1. Al4 Cu3 Rh1 in P4/mmm: MACE-MPA-0 (machine-learned potential) bulk elastic modulus 136 GPa
2. Cs2TeAt6 in I4/mmm: r2SCAN computed lowest direct band-gap energy E$_{dir}$ 1.270 eV
3. Ba2 Bi1 Li2 P1 in P-6m2: PBE0 computed bandgap 1.8 eV
4. β-TeO2 in Pbca, at 2 GPa: DD-r²SCANH computed lowest direct band-gap energy E$_{dir}$ 3.833 eV; vs experiment: TeO2 (Pbca) at ambient pressure: optical gap = 3.7 eV (optical absorption)
5. Fe4 Rh5 Zn1 in P4/mmm: MACE-MPA-0 (machine-learned potential) Hill shear modulus 65.05 GPa, E$_{Hill}$ 175.2 GPa, elastic stiffness constant C$_{11}$ 238.7 GPa, elastic stiffness constant C$_{12}$ 164.6 GPa, elastic stiffness constant C$_{13}$ 172.2 GPa, elastic stiffness constant C$_{33}$ 220.6 GPa
6. S6 Sn1 Ti1 V1 in R3: r²SCAN+rVV10 unit-cell parameter a 6.087 Å, unit-cell parameter c 17.05 Å, theoretical density 3.732 g/cm^3, mean nearest-neighbor separation 2.346 Å
7. Ba2 Cr2 Cu2 S5 Te1 in Pm: PBEsol formation energy -1.0 eV atom⁻¹
8. alpha-cristobalite silicon(IV) oxide in P4$_1$2$_1$2: BKS (force field) atomic volume 13 Å³/atom; vs experiment: volume = 14.27 Å³/atom (diffraction)
9. Re1 Te4 V1 in Cm, at 4 GPa: r²SCAN+D3(BJ) mean density of states in a window of roughly ±0.2 eV centred on E$_F$ 0.406 states/eV per atom
10. BeCd3S4 in I-42m: LDA harmonic mean of the directional hole effective masses 0.343 mₑ
11. PbHgSe2 in P4/mmm: HSE06 mean density of states in a window of roughly ±0.2 eV centred on E$_F$ 0.184 states/eV per atom, mean Fermi velocity ⟨v$_F$⟩ 8.032 10⁵ m/s
12. Sc1 Ta5 in C2/m: MACE-MPA-0 (machine-learned potential) lowest optical phonon frequency at Γ (imaginary shown as negative) 58.74 cm-1